Within r²SCAN, AgTaS$_2$ [P6$_3$/mmc] is found to have a volume of 18.9 Å³ per atom. LiMg2In [Fm-3m] was studied in GGA-PBE, where its volume equals 21.1 Å³ per atom. Within r2SCAN+rVV10, Sr$_2$Sn [Pnma] is found to have a volume of 37.6 Å³ per atom. In experiments on Sr2Sn (Pnma), the volume is 37.94 Å³/atom (diffraction). rock-salt MgSe [Fm-3m] was studied in HSE, where its volume equals 20.4 Å³ per atom. ErNb$_3$C$_4$ [R$\bar{3}$m] was studied in r²SCAN, where its volume equals 12.1 Å³ per atom. Sc$_2$Sn$_7$ [I$\bar{4}$m2] was studied in r²SCAN, where its volume equals 25.1 Å³ per atom. Within r²SCAN, ThOs$_3$Al$_2$ [P6/mmm] is found to have a volume of 17.5 Å³ per atom. Within r2SCAN+rVV10, Rb$_2$PtH$_3$Br$_3$ [P31m] is found to have a volume of 23.8 Å³ per atom. Within HSE06+D3, antimony trifluoride [Cmcm] is found to have a volume of 15.0 Å³ per atom. In experiments on SbF3 (Ama2), the volume is 16.76 Å³/atom (diffraction). ReGaSi [P4/nmm] was studied in r²SCAN, where its volume equals 14.6 Å³ per atom. silver aluminate [P6$_3$/mmc] was studied in r²SCAN, where its volume equals 11.0 Å³ per atom. As measured, it has a volume of 11.09 Å³/atom (diffraction). Within r2SCAN+rVV10, Ag$_2$ZrBr$_6$ [P$\bar{3}$1m] is found to have a volume of 27.7 Å³ per atom. YRhPdPb [F$\bar{4}$3m] was studied in r²SCAN, where its volume equals 19.4 Å³ per atom. KPt$_2$Al$_2$ [I4/mmm] was studied in r2SCAN+rVV10, where its volume equals 19.5 Å³ per atom. Within GGA-PBEsol, Ca$_3$Pt$_2$AuAs$_3$ [P$\bar{6}$m2] is found to have a volume of 21.2 Å³ per atom. Within r²SCAN, SrBiO$_2$I [I4mm] is found to have a volume of 23.1 Å³ per atom. As measured, SrBiO2I (Cmcm) has a volume of 22.80 Å³/atom (diffraction).